Simulation summary

PBE0 run on Nb3KO8 (space group Cmcm) finished: length of lattice vector a = 3.785 angstrom, lattice parameter b = 21.478 angstrom, cell length c = 8.963 angstrom [experiment: a = 3.799, b = 21.16, c = 8.903 Å (diffraction, on the paper's own axes)]
BLYP run on tetragonal spinel NbZnLiO4 (space group P4_322) finished: length of lattice vector a = 6.196 angstrom, cell length c = 8.555 angstrom [experiment: a = 6.082 Å (tetragonally distorted spinel)]
PBEsol run on InNaSe2 (space group R-3m) finished: length of lattice vector a = 3.973 angstrom, cell length c = 20.887 angstrom [experiment: a = 3.972, c = 20.89 Å (CsCl2I type)]
optB88-vdW run on cubic Laves phase Pt2Gd finished: length of lattice vector a = 7.726 angstrom [experiment: a = 7.577 Å (C15 Cu2Mg type)]